DFT results

rev-vdW-DF2 gives chromia [R-3c] (at p = 2.5 GPa) a maximum site-projected spin moment of 2.613 μB. In experiments on Cr2O3 (corundum, R-3c) at ambient pressure, the ordered moment is 2.8 μB (for Cr, neutron diffraction). r2SCAN meta-GGA predicts that Y166 [P6/mmm] has a maximum site-projected spin moment of 2.720 μB. Experiment gives it an ordered moment of 2.15 μB (for Mn, roughly, at 2 K, by neutron diffraction). GGA-PBE predicts that W6Mn6B [Fd-3m] has a maximum site-projected spin moment of 0.530 μB. DFT-LDA predicts that gadolinium oxytelluride [I4/mmm] has a maximum site-projected spin moment of 6.865 μB. HSEsol predicts that FeCo3S8 [R-3] ((0001)-plane biaxial strain: -1%) has a maximum site-projected spin moment of 1.048 μB. GGA-PBE gives austenite (iron) (remark: not the ground state) a maximum site-projected spin moment of 1.003 μB, a transverse wave speed cT in a polycrystalline solid of 4.002 km/s and an elastic Debye temperature θD of 601.8 K. Experimentally, it has an ordered moment of 0.7 μB (fcc, for Fe, metastable fcc phase). Experimentally, Fe (phase not stated) has a Debye temperature of 453 K (32 to 95 K, calorimetric, fit over the temperature range). Experimentally, Fe (α, Im-3m) has a transverse speed of sound of 3.24 km/s (298 K). PBE+U gives CaNiSi2O6 clinopyroxene (uniaxial [001] strain of +2%) a maximum site-projected spin moment of 1.763 μB. GGA-PBEsol predicts that CdMnSe2 [C2/m] ((010)-plane biaxial strain: +1%) has a maximum site-projected spin moment of 4.149 μB, a ΔE vs. the undeformed cell of 1.339 meV/atom and an avg. in-plane stress (+ = tension) of 1.131 GPa. r2SCAN meta-GGA predicts that MnP-type iron monophosphide has a maximum site-projected spin moment of 1.125 μB. When FeP (Pnma) is measured, the ordered moment is 0.4 μB (for Fe, roughly, by neutron diffraction). PBE0@PBE gives Sr2LaRuO6 [R-3] ((11-20)-plane biaxial strain: -3%) a maximum site-projected spin moment of 2.004 μB. r2SCAN meta-GGA gives Ba2MnFeO5 [Fmmm] a maximum site-projected spin moment of 3.860 μB. GGA-PBEsol predicts that BaCaCr2O6 [P4/mmm] ((001)-plane biaxial strain: -1%) (remark: not the ground state; doubtful) has a maximum site-projected spin moment of 1.743 μB and a ΔE vs. the undeformed cell of 0.949 meV/atom.